- Cs2NaTiF6 in Fm-3m: SevenNet-l3i5 (machine-learned potential) V/N 18 A^3/atom [experiment: Cs2NaTiF6 (P-3m1): volume 17.47 Å³/atom (diffraction)]
- orthorhombic PtPd₂Ni₅ in Pmm2, neutral vacant Pt site, 32-atom cell: r2SCAN+rVV10 density of states N(E) averaged over approximately EF ± 0.4 eV 1.003 states/eV per atom, DOS spin polarization near EF -68.48 %, net spin magnetisation per cell 20.23 μB, largest on-site spin moment 0.964 μB
- roterbärite (CuPdBiSe₃), (001) facet, 20.0 Å film: HSE06 theoretical direct gap Eg,dir 1.387 eV
- YSeO3F in P21/c, (001) surface, 3.5 Å film: vdW-DF3-opt2 EA 2.7 eV